Task: estimate the r2SCAN+rVV10 result for CsKPdI₄ [Pmmm] (remark: doubtful: it includes the strain energy of another functional's geometry).
Answer: formation energy -1.3 eV per atom

Task: estimate the GGA-PBEsol result for InGa₄AlN₆ [P3m1].
Answer: compression modulus 178 GPa

Q: What does r2SCAN+rVV10 give for MoPtS₂Te₂ [P3m1]?
A: The atomic volume is 23 A^3/atom.

Task: estimate the r²SCAN result for NbPt₄ [I4/m].
Answer: atomic volume 16 A^3/atom

Task: estimate the HSE06+D3 result for 1T-HfSe₂ [P3̄m1] (+4.5% shear strain between [1-100] and [0001]).
Answer: calculated min. direct gap 2.197 eV, energy difference ΔE with respect to the unstrained lattice 0.902 meV atom⁻¹ and σ_shear 0.229 GPa
When unstrained HfSe2 (1T, P-3m1) is measured, the smallest direct gap is 2.02 eV (reflectivity).

Q: What does r2SCAN+D3(BJ) give for SiC [Cmmm] (at 8 GPa)?
A: The a-axis length is 3.615 angstrom, the cell length b is 9.565 angstrom, the cell parameter along the c axis is 3.099 angstrom, the volumetric mass density is 2.486 g cm⁻³, the nearest-neighbor distance averaged over all atoms is 1.603 angstrom and the minimum first-shell distance around C is 1.364 angstrom.
As measured, SiC (6H, P63mc) at ambient pressure has a density of 3.21 g/cm³ (calculated from cell, X-ray).

Task: estimate the PET-OMat-S+D3(BJ) (machine-learned potential) result for Ga2AlTe3 [C2/m] (+2.4% uniaxial strain along [010], other dimensions held) (remark: without LO-TO splitting).
Answer: highest Γ-point phonon frequency 364 cm⁻¹

Task: estimate the GGA-PBEsol result for FePt₂Zn [P4/mmm].
Answer: atomic volume 14 A^3/atom

Q: What does GGA-PBEsol give for Ga₅BSb₆ [Pmm2]?
A: The atomic volume is 26 A^3/atom.

Task: estimate the r²SCAN result for wurtzite InSb [P63mc].
Answer: a-axis length 4.623 angstrom, cell parameter along the c axis 7.610 angstrom, volumetric mass density 5.578 g cm⁻³, nearest-neighbor distance averaged over all atoms 2.836 angstrom, minimum first-shell distance around Sb 2.836 angstrom and distance from Sb to its farthest first-shell neighbor 2.846 angstrom
When InSb (P63mc) is measured, a = 4.571, c = 7.522 Å (nanostructure, X-ray diffraction). When InSb (cubic -43m, F-43m) is measured, the density is 5770 kg/m³.

Task: estimate the PET-OMat-S (machine-learned potential) result for HgCd₂Zn₃Te₆ [P3m1].
Answer: formation energy -0.4 eV per atom

Task: estimate the SevenNet-0+D3(BJ) (machine-learned potential) result for CsHg4P2As [P4/mmm].
Answer: atomic volume 27 A^3/atom